Compound	Symmetry	Case	experiment	Method	Remark	Result
ordered Sc0.5In0.5N	P4/mmm	-	-	r²SCAN	-	lowest ω_opt(Γ) (< 0 if imaginary) 159.2 1/cm
Ni2Ge	P63/mmc	In substituting for Ge, 1 in 12	-	SevenNet-0 (machine-learned potential)	-	substitution energy 0.63 eV
AlInO3	Cc	-	-	GGA-PBEsol	doubtful	hole effective mass (harmonic mean over directions) 8.872 m_e
alpha-gallium sesquioxide(0001)	R-3c	9.0 Å film	Ga2O3 (β): electron affinity 4 eV (bulk)	DFT-LDA	-	conduction band minimum below the vacuum level 4.40 eV
B4P3N	P-43m	-	-	GGA-PBEsol	-	hole effective mass (harmonic mean over directions) 0.266 m_e; G_Hill 184.8 GPa; modulus of elasticity (Hill average) 421.7 GPa; highest phonon frequency at q = 0 for the cell used in the calculation 868.3 1/cm; ΔE_mix vs. F-43m BN and F-43m BP 342.1 meV atom⁻¹
Al2GaIn3N6	P3m1	neutral H_i, 36-atom cell	-	GGA-PBEsol	-	theoretical occupied-unoccupied gap 0.000 eV
ε-gallium monotelluride	-	atomically thin sheet, 3 layers	GaTe (P63/mmc): smallest direct gap 1.45 eV (film, optical transmission)	HSE06@PBE	-	theoretical E_g^dir 1.573 eV
ordered Na0.5Li0.5VO3	C2/c	-	a = 10.187, b = 9.074, c = 5.84 Å (on the paper's own axes)	GGA-PBEsol	-	mass density 2.808 g/cm3; mean nearest-neighbour distance 1.781 Å; lattice parameter along the a axis 10.01 Å; lattice constant b 10.04 Å; c lattice constant 5.778 Å; β (conventional cell) 111.9 °